DFT results

At the r2SCAN+U level, Na2Fe(SO4)F3 (P2_1/m) shows a formation energy per atom of -2.28 eV/atom. According to r2SCAN, HfZr3O8 (P-1) has a formation energy per atom of -3.76 eV/atom. According to r2SCAN, diamond-cubic germanium (Fd-3m) has a formation energy per atom of 0.00 eV/atom. At the r2SCAN level, AuNb(PO4)2 (C2/m) shows a formation energy per atom of -2.20 eV/atom. At the r2SCAN+U level, V2O3F (Imma) shows a formation energy per atom of -2.67 eV/atom. According to r2SCAN, zircon-type lutetium phosphate (I4_1/amd) has a formation energy per atom of -3.26 eV/atom. In experiments on LuPO4 (I41/amd), the formation enthalpy is -1956 kJ/mol (powder, 298.15 K, oxide-melt solution calorimetry). At the r2SCAN+rVV10 level, Ba2AuAs (Fm-3m) shows a formation energy per atom of -1.14 eV/atom. According to r2SCAN, In(SeO3)F (P2_1/m) has a formation energy per atom of -1.56 eV/atom. According to r2SCAN, huntite-type neodymium gallium borate has a formation energy per atom of -2.58 eV/atom. At the r2SCAN level, Yb(NH2)2 (I4_1/amd) shows a formation energy per atom of -0.64 eV/atom. At the r2SCAN level, NiAsSe (P213) shows a formation energy per atom of -0.31 eV/atom. At the r2SCAN+rVV10 level, sodium tantalum chloride (NaTaCl6) (P2_1/c) shows a formation energy per atom of -1.79 eV/atom. As measured, NaTaCl6 (phase not stated) has a formation enthalpy of -1288.6 kJ/mol (single crystal, 298 K). According to r2SCAN, SrSi(PO4)2 (C2/m) has a formation energy per atom of -2.82 eV/atom. At the r2SCAN level, uranium nitride (UN) (R-3m) shows a formation energy per atom of -1.52 eV/atom. Measurements on UN (Fm-3m) find a formation enthalpy of -294.6 kJ/mol (298 K). According to r2SCAN, Nd3NiAlS7 (P63) has a formation energy per atom of -1.87 eV/atom. According to r2SCAN, Mg31ZnO32 (Pm-3m) has a formation energy per atom of -2.93 eV/atom.